Computed values

Formula & Space group & Theory & Mean atomic volume [Å^3/atom] & measured \\
\hline
rhombohedral Ir₂Te₃ & R-3c, rhombohedral & r²SCAN & 23.3 & - \\
orthorhombic As₂GaLa & Pnma, orthorhombic & HSE & 24.9 & - \\
Ca3CdO4 & I4/mmm & r2SCAN+rVV10 & 13.4 & - \\
tetragonal As₃Si₅V₄ & P4mm, tetragonal & r²SCAN & 14.1 & - \\
tetragonal Au₂SiTe₄Zn & I-4, tetragonal & HSE & 29.3 & - \\
triclinic Bi₁₆Ge₂O₄₉Si₁₀ & P1, triclinic & HSEsol & 14.2 & - \\
monoclinic In₃P₃S₈Se₄ & C2, monoclinic & HSE06+D3 & 24.2 & - \\
orthorhombic F₇RuZn & Imma, orthorhombic & r²SCAN & 15.1 & - \\
triclinic As₄B₃Ba₂Mg₂N₃Zn₂ & P-1, triclinic & r²SCAN & 19.6 & - \\
monoclinic Hf₅N₁₀Sr₂Th₃ & C2/m, monoclinic & GGA-PBEsol & 13.8 & - \\
orthorhombic HHfN & Pnma, orthorhombic & optB86b-vdW & 10.5 & - \\
trigonal C₃Nb₄Sn₂ & P-3m1, trigonal & r²SCAN & 15.8 & - \\
triclinic C₁₂FrN₁₂O₁₁Rb₁₁S & P1, triclinic & r2SCANh & 19.0 & - \\
PtMo2N3 & P-6m2 & r²SCAN & 10.9 & - \\
monoclinic Cs₂SSe₂Sn & C2/m, monoclinic & r2SCAN+rVV10 & 38.3 & - \\
triclinic Ag₁₅GaS₁₆Se₈Sn₇Tc & P1, triclinic & r2SCAN+rVV10 & 24.6 & - \\
tetragonal GaNaSe₂ & I-42d, tetragonal & r2SCAN+rVV10 & 25.8 & - \\
cubic As₁₅Ga₁₆N & I-43m, cubic & r²SCAN & 21.8 & - \\
rhombohedral Mo₃STe₃ & R-3, rhombohedral & r²SCAN & 25.2 & - \\
rhombohedral Li₆Mg₄Se₂Si₂SrTe₂ & R-3m, rhombohedral & r²SCAN & 22.4 & - \\
monoclinic Hf₂O₆Ti & P2₁/c, monoclinic & r²SCAN & 11.1 & - \\
cubic tellurium(VI) oxide & Fd-3m, cubic & r²SCAN & 15.6 & TeO3 (R-3c): volume = 11.35 Å³/atom (diffraction) \\
CaYPt4Si4 & P4mm & r²SCAN & 17.3 & - \\
orthorhombic CuInSr & Pnma, orthorhombic & r²SCAN & 24.6 & - \\